crystal & space group & system & functional & remark & result & lab value \\
\hline
tetragonal MgInSnP & No. 99 & - & SevenNet-l3i5 (machine-learned potential) & - & elastic tensor component C$_{11}$ 43.35 GPa; elastic tensor component C$_{12}$ 29.83 GPa; elastic tensor component C$_{13}$ 15.18 GPa; elastic tensor component C$_{33}$ 22.85 GPa; elastic tensor component C$_{44}$ -14.01 GPa & - \\
tetragonal MnFeCoNi$_5$ & No. 123 & - & PBEsol & - & a-axis lattice constant 3.482 Å; cell length c 7.058 Å; theoretical density 8.988 g/cm^3; ⟨d$_{NN}$⟩ 2.461 Å & - \\
hexagonal Sc$_6$MnAs$_2$ & No. 189 & - & mBEEF & - & calculated band gap 0.00 eV & - \\
monoclinic V$_2$AlO$_6$ & No. 12 & - & r²SCAN & - & mean Al-site bond distance (CN = 6) 1.918 Å & - \\
La4PdO7 & C2/m & -4.5% uniaxial strain along [100] & r²SCAN & - & a-axis lattice constant 12.80 Å; unit-cell edge length b 4.127 Å; cell length c 9.320 Å; theoretical density 6.983 g/cm^3; ⟨d$_{NN}$⟩ 2.238 Å; minimum first-shell coordination distance d$_{min}$ of O 2.003 Å & La4PdO7 (C2/m): a = 13.469, b = 4.026, c = 9.448 Å (diffraction, on the paper's own axes) \\
orthorhombic Ga$_5$N$_2$P$_2$As & No. 20 & - & PBEsol & doubtful: it relaxed to a cell whose proportions differ from the given one's by over 8% & CBM effective mass 0.08 mₑ & - \\
K3TaSeTe3 & R3m & -0.5% uniaxial strain along [0001] & PBEsol & - & calculated band gap 1.27 eV & - \\
hexagonal Sr$_2$AuCuP$_2$ & No. 187 & - & r²SCAN & - & theoretical density 6.252 g/cm^3; ⟨d$_{NN}$⟩ 2.703 Å; a-axis lattice constant 4.235 Å; cell length c 8.511 Å; mean Au-site bond distance (CN = 3) 2.445 Å & - \\